DFT results

| Crystal | Symmetry | System | Theory | Remark | ΔHf [eV atom⁻¹] | lab value |
|---|---|---|---|---|---|---|
| RuSbAs | Pmn21 | - | GGA-PBE | - | -0.28 | - |
| NaBaTiNbO6 | F-43m | - | GGA-PBEsol | - | -2.92 | - |
| Pd2InSn | P4/mmm | - | PET-OMat-S (machine-learned potential) | - | -0.44 | - |
| RePtSe₂Te₂ | Pm | - | r2SCAN+rVV10 | - | -0.12 | - |
| ZrSi₃O₈ | C222 | - | SevenNet-l3i5+D3(BJ) (machine-learned potential) | - | -2.66 | - |
| AgCo | P6₃/mmc | spin-polarized, FM | GGA-PBEsol | - | 0.45 | - |
| HfTa₂N₃ | P-6 | - | PW91 | - | -1.38 | - |
| AlGa₂InSb₄ | P1 | P1 site ordering, fraction of unlike pairs = 80% | GGA-PBE | - | -0.14 | - |
| copper monoselenide (CuSe) | P4₂/mmc | - | BLYP | doubtful: it includes the strain energy of another functional's geometry | -0.11 | CuSe (P63/mmc): formation enthalpy = -0.21 eV/atom (298 K, thermochemical tables) |
| Zn₄MgO₅ | I-4m2 | - | GGA-PBEsol | - | -1.73 | - |
| CdHgSeTe | I-4m2 | - | SCAN | doubtful: it includes the strain energy of another functional's geometry | -0.37 | - |
| ZnCuSn2O6 | Cm | - | MACE-MPA-0+D3(BJ) (machine-learned potential) | doubtful: it relaxed to a cell whose proportions differ from the given one's by over 8% | -1.49 | - |
| Fe2Co3PdNi2 | Pmm2 | - | MACE-MPA-0 (machine-learned potential) | - | -0.01 | - |
| SnNa₂As₂ | Ibam | - | SCAN | doubtful: it includes the strain energy of another functional's geometry | -0.38 | - |
| WHfGeSiO₈ | P-1 | - | LDA | - | -2.77 | - |
| SnCdCu₂O₄ | P-31m | - | r²SCAN | - | -1.14 | - |
| AlB₃P₄ | C2/m | - | PET-OMAD-S (machine-learned potential) | doubtful: it includes the strain energy of another functional's geometry | 0.05 | - |
| BiSbSe₄ | Cmmm | - | PW91 | doubtful: it includes the strain energy of another functional's geometry | 0.02 | - |
| M-yttrium niobate | - | - | MACE-MPA-0 (machine-learned potential) | - | -3.27 | - |
| GaBiNi₂O₅ | Cmcm | - | PBE+U | - | -1.51 | - |
| Cu₃AuO₂ | R-3m | - | GGA-PBE | doubtful: it includes the strain energy of another functional's geometry | -0.27 | - |
| Al₂InScO₆ | P-3m1 | - | GGA-PBEsol | - | -2.88 | - |
| filled skutterudite Os₄LaP₁₂ | Im-3 | - | MACE-MPA-0 (machine-learned potential) | - | -0.64 | - |
| Ni₃CaK₄F₁₂ | Cmmm | - | PBE+U | - | -2.92 | - |